chalcopyrite copper aluminium disulphide was studied in PET-OMAD-S (machine-learned potential), where its volume equals 18 Å³/atom. When CuAlS2 (I-42d) is measured, the volume is 18.57 Å³/atom (diffraction).
Within DFT (r2SCAN), Cd3MnMg4S4Te4 (Cm) (+4.5% uniaxial strain along [010]) is found to have a volume of 29 Å³/atom.
Within r2SCAN+D3(BJ), C10H10AuN2Se8 (P-1) is found to have a volume of 15 Å³/atom.
NiAlPt (P3m1) was studied in DFT (PBEsol), where its volume equals 13 Å³/atom.